Computed values

compound  space group  theory  result  measured
orthorhombic LiBe(SO4)F  C222_1, No. 20  HSE06  calculated energy gap 8.58 eV  -
Rb2NiP2  Cmcm  HSE06 with spin-orbit coupling  Eg,dir − Eg (HSE06+SOC) 0.11 eV; HSE06 energy gap without minus with spin-orbit interaction 0.00 eV  -
hexagonal TeO2  P6_2, No. 171  r²SCAN  formation enthalpy -0.96 eV atom⁻¹  TeO2 (P43212): formation enthalpy -322.7 kJ/mol (298.15 K)
orthorhombic SmCd2Ga2  Pmma, No. 51  the Hubbard-I limit (on PBEsol, with multiplets scaled to measurement)  E(empty 4f) − EF 0.83 eV; valency of the lanthanide ion within Hubbard-I 3  -